{"formula": "FeCo", "sg": "Amm2, no. 38", "case": "-1.5% [001] uniaxial strain", "xc": "PBEsol", "magnetic moment [μB/atom]": 2.18, "measured": "unstrained FeCo (Pm-3m): saturation moment per atom = 2.4 μB (nearly complete atomic order)"}
{"formula": "TiSi2O6", "sg": "C2, no. 5", "case": "under biaxial strain of -1% in the (100) plane", "xc": "PBEsol", "hole mass (harmonic mean over directions) [m_e]": 2.783}
{"formula": "PdCo3Fe4", "sg": "Cmmm, no. 65", "xc": "PET-OMat-S (machine-learned potential)", "shear modulus (Hill average) [GPa]": 48.68, "Young's modulus (Hill average) [GPa]": 133.3, "Poisson's ratio (Hill average)": 0.369, "longitudinal speed of sound in a polycrystal [km/s]": 5.200, "transverse speed of sound in a polycrystal [km/s]": 2.370, "elastic Debye temperature [K]": 346.1}
{"formula": "W4GeSi7", "sg": "Amm2", "case": "at 2 GPa", "xc": "r2SCAN", "longest distance from Si to its first shell of neighbours [Å]": 2.658, "change in volume [%]": -0.855}
{"formula": "Co2NBr", "sg": "P3m1, no. 156", "xc": "PBEsol", "remark": "doubtful", "formation energy [eV/atom]": 0.15}
{"formula": "Cu2NCl", "sg": "C2, no. 5", "xc": "PET-MAD-S 1.6 (machine-learned potential)", "volume [Å³/atom]": 14.3}
{"formula": "NiBN2", "sg": "P-6m2, no. 187", "case": "constrained to the FeBN2 lattice", "xc": "PBE", "remark": "doubtful", "mean Fermi velocity [10⁵ m/s]": 3.661}
{"formula": "alpha-ZrSi", "xc": "vdW-DF-cx", "volume [Å³/atom]": 17.5, "measured": "volume = 17.41 Å³/atom (diffraction)"}